Simulation summary

NaGaO2 in I-42d by LDA (remark: doubtful: it relaxed to a cell whose proportions differ from the given one's by over 8%) → volume 12 Å³/atom; vs experiment: NaGaO2 (Pna21): volume = 13.12 Å³/atom (diffraction)
BaCdPBr in R3m by rev-vdW-DF2 → volume 31 Å³/atom
Be8S7O in Imm2 by PBEsol → volume 14 Å³/atom
Mg3V2O8 in R-3m by HSE06 → volume 11 Å³/atom
NbS2 in R-3m by rev-vdW-DF2 → volume 20 Å³/atom
Y3Pd2 in P4/mbm by MEAM (force field) → volume 23 Å³/atom
ZrNb2WN4 in P3m1 by PBEsol → volume 11 Å³/atom
GaAl3SbPAs2 in Amm2 by HSE06 → volume 24 Å³/atom
Au2Ag2SnBi in I4mm by SevenNet-0 (machine-learned potential) → volume 22 Å³/atom
ZrTiO4 in Pmn21 by rigid-ion Morse (force field) → volume 13 Å³/atom
HfTiRh2Si2 in Pmn21 by TM → volume 15 Å³/atom
PNF2 in Cmc21 by LDA → volume 13 Å³/atom; vs experiment: volume = 14.20 Å³/atom (diffraction)
CdNbVO6 in Amm2 by SG4 → volume 19 Å³/atom
Fe2PdNi in I4/mmm by PBEsol → volume 12 Å³/atom
CaCu3Ge4O12 in Im-3 by B3LYP → volume 10 Å³/atom
CaPtO3 in P6322 by r2SCAN → volume 14 Å³/atom; vs experiment: CaPtO3 (Cmcm): volume = 11.40 Å³/atom (diffraction)
Ca2LaTaO6 in C2/m by r2SCAN → volume 14 Å³/atom
PdCuO2 in R-3m by PET-MAD-S 1.6 (machine-learned potential) → volume 11 Å³/atom
Y8Ti in I4/mmm by PBEsol → volume 29 Å³/atom
Nb6SnPb in Pm-3 by r2SCAN+rVV10 → volume 19 Å³/atom
SnGe4Si in Cm by SevenNet-l3i5 (machine-learned potential) → volume 25 Å³/atom
rock salt GaSb by r2SCAN → volume 24 Å³/atom
BaZnAl3 in I-4m2 by r2SCAN → volume 23 Å³/atom
MnB4 in Pnnm by r2SCAN → volume 7 Å³/atom; vs experiment: MnB4 (C2/m): volume = 7.33 Å³/atom (diffraction)
CuAgCdSiTe4 in C2 by PET-OMat-S (machine-learned potential) → volume 30 Å³/atom
InGa3P2As2 in Cm by GFN1-xTB (tight binding) → volume 24 Å³/atom
HfZr2S2Te3Se in Cm by r2SCAN+D3(BJ) → volume 28 Å³/atom
Os2PO5 in I41/amd by PBEsol → volume 12 Å³/atom
ZnSnSb2 in I-42d by PET-MAD-S 1.6 (machine-learned potential) → volume 31 Å³/atom
chalcopyrite BeGeAs2 by r2SCAN → volume 20 Å³/atom
AlSF in P3m1 by HSE06+D3 → volume 19 Å³/atom
Zr2GaC in P63/mmc by PBEsol → volume 17 Å³/atom